FeNi5B4 (space group C2/m)
functional: MACE-MPA-0 (machine-learned potential)
GH: 72.52 GPa
polycrystalline Young's modulus (Hill): 197.6 GPa
highest Gamma-point phonon wavenumber of the calculated cell: 674.7 cm⁻¹
polycrystalline Poisson's ratio ν (Hill average): 0.362
longitudinal wave speed cL in a polycrystal: 6.693 km/s
shear sound speed (polycrystalline): 3.112 km/s

TaAu4 (space group I4/mmm, #139)
functional: PET-MAD-S 1.6 (machine-learned potential)
GH: 34.24 GPa
polycrystalline Young's modulus (Hill): 94.67 GPa
elastic tensor component C11: 189.8 GPa
elastic tensor component C12: 114.3 GPa
elastic tensor component C13: 110.4 GPa
elastic tensor component C33: 163.1 GPa

Ti4Ru (space group R-3m, #166)
functional: PET-OMat-S (machine-learned potential)
GH: 55.23 GPa
polycrystalline Young's modulus (Hill): 145.3 GPa
elastic tensor component C11: 208.5 GPa
elastic tensor component C12: 99.10 GPa
elastic tensor component C13: 85.94 GPa
elastic tensor component C33: 225.4 GPa

tellurium (space group C2, #5)
functional: r²SCAN+D3(BJ)
GH: 15.48 GPa
polycrystalline Young's modulus (Hill): 37.70 GPa
polycrystalline Poisson's ratio ν (Hill average): 0.217
longitudinal wave speed cL in a polycrystal: 2.637 km/s
shear sound speed (polycrystalline): 1.585 km/s
Debye characteristic temperature from elastic data: 160.5 K
lab value: Te (A8, P3121): shear modulus = 16.7 GPa; Te (P3121): Young's modulus = 41 GPa; Te (P3221): transverse speed of sound = 1.41 km/s (polycrystal, 98% dense, ultrasonic pulse-echo); Te (hexagonal, P3121): Poisson's ratio = 0.33, longitudinal speed of sound = 2610 m/s (293 K); Te (trigonal, P3121): Debye temperature = 153 K

BaSr2O3 (space group Immm, #71)
functional: rigid-ion Morse (force field)
GH: 36.21 GPa
polycrystalline Young's modulus (Hill): 92.22 GPa
polycrystalline Poisson's ratio ν (Hill average): 0.273
longitudinal wave speed cL in a polycrystal: 4.609 km/s
shear sound speed (polycrystalline): 2.574 km/s
Debye characteristic temperature from elastic data: 324.0 K

Fe2Co2Pd (space group I4/mmm, #139)
functional: PET-OMat-S (machine-learned potential)
GH: 63.64 GPa
polycrystalline Young's modulus (Hill): 169.6 GPa
elastic tensor component C11: 218.8 GPa
elastic tensor component C12: 131.8 GPa
elastic tensor component C13: 155.4 GPa
elastic tensor component C33: 197.2 GPa

CoNi2Cu (space group R-3m)
functional: PET-OMat-S (machine-learned potential)
GH: 81.59 GPa
polycrystalline Young's modulus (Hill): 212.8 GPa
elastic tensor component C11: 322.8 GPa
elastic tensor component C12: 124.9 GPa
elastic tensor component C13: 99.59 GPa
elastic tensor component C33: 337.3 GPa

TaTiNb5V5 (space group P2/m, #10)
functional: PET-OMAD-S (machine-learned potential)
GH: 22.05 GPa
polycrystalline Young's modulus (Hill): 63.07 GPa
highest Gamma-point phonon wavenumber of the calculated cell: 254.7 cm⁻¹
polycrystalline Poisson's ratio ν (Hill average): 0.430
longitudinal wave speed cL in a polycrystal: 4.620 km/s
shear sound speed (polycrystalline): 1.620 km/s

TaNbS4 (space group I4_1md, #109)
functional: PET-OMAD-S (machine-learned potential)
remark: doubtful: the cell is unstable against strain in DFT
GH: 46.65 GPa
polycrystalline Young's modulus (Hill): 123.3 GPa
polycrystalline Poisson's ratio ν (Hill average): 0.322
longitudinal wave speed cL in a polycrystal: 5.588 km/s
shear sound speed (polycrystalline): 2.863 km/s
Debye characteristic temperature from elastic data: 354.4 K

Ag2HgGeSe2Te2 (space group Fmm2, #42)
functional: PET-OMAD-S (machine-learned potential)
GH: 11.46 GPa
polycrystalline Young's modulus (Hill): 31.81 GPa
polycrystalline Poisson's ratio ν (Hill average): 0.388
longitudinal wave speed cL in a polycrystal: 3.095 km/s
shear sound speed (polycrystalline): 1.322 km/s
Debye characteristic temperature from elastic data: 145.5 K

SrBe2PAs (space group I4mm, #107)
functional: SevenNet-l3i5 (machine-learned potential)
GH: 22.79 GPa
polycrystalline Young's modulus (Hill): 60.60 GPa
elastic tensor component C11: 126.5 GPa
elastic tensor component C12: 20.61 GPa
elastic tensor component C13: 40.73 GPa
elastic tensor component C33: 80.25 GPa

Ag2ZnAsSe2S2 (space group C2)
functional: PET-MAD-S 1.6 (machine-learned potential)
GH: 8.82 GPa
polycrystalline Young's modulus (Hill): 25.06 GPa
highest Gamma-point phonon wavenumber of the calculated cell: 285.0 cm⁻¹
mixing enthalpy with respect to I-4 Ag2ZnAsS4 and I-4 Ag2ZnAsSe4: 3.860 meV/atom
polycrystalline Poisson's ratio ν (Hill average): 0.421
longitudinal wave speed cL in a polycrystal: 3.587 km/s